[DFT-r2SCAN] KO3Br [R3m], [0001]–[11-20] shear strain: +1.5%: calculated electronic band gap = 4.04 eV
[r2SCAN+D3(BJ)] ordered Ga0.75Al0.25As0.5Sb0.5 [Pmm2]: me* = 0.14 mₑ
[DFT-PBEsol] PdHfGe [P4/nmm]: average volume per atom = 17.6 A^3/atom
[vdW-DF-cx] ordered Mg0.5Zn0.5Se [P3m1], -0.8% isotropic strain within the (0001) plane: energy relative to the unstrained structure = 0.871 meV/atom, average in-plane stress (tensile positive) = -0.731 GPa
[DFT (LDA)] BiNbLi2O6 [R3], -1% axial strain in the [0001] direction: reciprocal of the direction-averaged inverse hole effective mass = 2.032 mₑ, energy relative to the unstrained structure = 0.571 meV/atom, uniaxial stress (+ tensile, − compressive) = -1.160 GPa
[DFT-r2SCAN] ordered In0.75Ga0.25N [Pm], +1% axial strain in the [010] direction: unit cell dimension a = 5.579 Å, lattice parameter b = 3.481 Å, unit-cell parameter c = 5.981 Å, ρ = 6.722 g cm⁻³, average nearest-neighbor distance = 2.054 Å, shortest Ga nearest-neighbour distance = 1.947 Å
[PW91] NbSiGeC [R3m]: calculated electronic band gap = 0.00 eV
[SevenNet-l3i5 (machine-learned potential)] anatase TiO2: average volume per atom = 11.7 A^3/atom [measured: volume = 11.36 Å³/atom (diffraction)]
[r2SCAN+rVV10] 12R-PbI2 [R-3m]: average volume per atom = 42.4 A^3/atom [measured: volume = 41.84 Å³/atom (diffraction)]
[DFT (LDA)] α-PbO [P4/nmm]: average volume per atom = 19.0 A^3/atom [measured: volume = 19.65 Å³/atom (30 K, diffraction)]
[optB86b-vdW] SnH [P42/mmc]: D(E) averaged from about 0.2 eV below to about 0.2 eV above EF = 0.278 states/eV per atom, average band velocity magnitude at EF = 9.624 10⁵ m/s
[PET-OMAD-S (machine-learned potential)] C [Fd-3m]: bulk modulus B0 = 424 GPa [measured: bulk modulus = 443 GPa (diamond, 298 K)]
[rev-vdW-DF2] Zn3SSe2 [Immm]: D(E) averaged from about 0.2 eV below to about 0.2 eV above EF = 0.237 states/eV per atom
[DFT-PBEsol] BiGaCu2Se4 [I-4] (remark: doubtful): me* = 0.32 mₑ
[PBE+U] Fe4CuCaO8 [R3m]: calculated electronic band gap = 0.00 eV
[PET-OMat-S (machine-learned potential)] AlLuO3 [P63/mmc] (remark: without LO-TO splitting): top zone-centre optical mode = 814 cm-1
[PET-MAD-S 1.6 (machine-learned potential)] ordered RbKSe1.5S1.5 [Cm]: average volume per atom = 31.1 A^3/atom
[WC] PtMoS4 [P2/m], at 0.5 GPa: D(E) averaged from about 0.2 eV below to about 0.2 eV above EF = 0.562 states/eV per atom
[MACE-MPA-0 (machine-learned potential)] TiCrCN [Cm], +1% isotropic strain within the (001) plane: energy relative to the unstrained structure = 2.095 meV/atom, average in-plane stress (tensile positive) = 3.823 GPa
[DFT-PBEsol] BAl3As4 [Amm2]: heat of formation = -0.17 eV per atom
[DFT-r2SCAN] In2AlNSb2 [C2/m]: calculated electronic band gap = 0.00 eV
[DFT-r2SCAN] tetragonal CsO2, +2% biaxial strain in (001), no Poisson relaxation: average nearest-neighbor distance = 1.871 Å
[DFT-PBE] Al4Bi2O9 [Pbam], +2% isotropic strain within the (001) plane (remark: doubtful): reciprocal of the direction-averaged inverse hole effective mass = 2.398 mₑ
[HSE06@PBE] TaNbO5 [Pmm2], -2% uniaxial strain along [001]: calculated lowest direct band-gap energy E_dir = 4.395 eV
[DFT-PBE] NbLuO4 [Cmmm]: bulk modulus B0 = 181 GPa
[PET-OMat-S (machine-learned potential)] Sr2PH [P3m1]: bulk modulus B0 = 25 GPa
[DFT-PBEsol] Ga2InScO6 [R3], +2.4% biaxial strain in (0001), no Poisson relaxation (remark: doubtful): reciprocal of the direction-averaged inverse hole effective mass = 2.466 mₑ, energy relative to the unstrained structure = 16.83 meV/atom
[DFT-PBE] InBiSb4Se6Te3, sheet: calculated electronic band gap = 0.70 eV
[DFT (LDA)] ordered AlAs0.5Sb0.5 [R3m], +0.75% isotropic strain within the (0001) plane: lattice strain perpendicular to the (0001) planes = -0.411 %
[DFT-PBE] LaLuO3 [C2/m]: heat of formation = -3.49 eV per atom
[MACE-MPA-0 (machine-learned potential)] ordered Zr0.5Ti0.5TaSi2 [Pmm2], +0.75% axial strain in the [010] direction: average volume per atom = 16.0 A^3/atom
[r2SCAN+rVV10] NbZrS2Te2, sheet, -1.2% biaxial strain in its plane: D(E) averaged from about 0.2 eV below to about 0.2 eV above EF = 0.563 states/eV per atom